compound, space group, case, functional, volume [Å³ per atom], experiment
SrCaLa2Cu, P4/mmm, -, r2SCAN+SOC, 39, -
Al1 Pd2, "Cmc21, No. 36", -, r2SCAN-L, 15, -
Nb2Ga3Pd3, C222, -, DFT (r2SCAN), 16, -
Li1 O1, "C2/m, No. 12", -, HISS, 9, Li1 O1 (P63/mmc): volume 8.47 Å³/atom (diffraction)
Cl1 Cu1 F5 Li1 Sr1, "P1, No. 1", -, DFT (PBEsol), 14, -
Cd4 Mg2 S1 Se4 Te1, "C2/m, No. 12", ε_biax = -0.75% in the (001) plane, SevenNet-l3i5 (machine-learned potential), 23, -
Ga1 Mo6 Sb1, "Pm-3, No. 200", -, DFT (r2SCAN), 16, -
Pd5 Pt1 Ta4, "Cmmm, No. 65", -, MACE-MPA-0 (machine-learned potential), 16, -
NaP3, I4/mcm, -, DFT (r2SCAN), 26, -
ThO2, Fm-3m, -, MS0, 14, volume 14.57 Å³/atom (diffraction)
InAl3As3Bi, P3m1, -, DFT (r2SCAN), 26, -
SrMgAu2Al2, P-3m1, -, hybrid DFT (HSE06), 22, -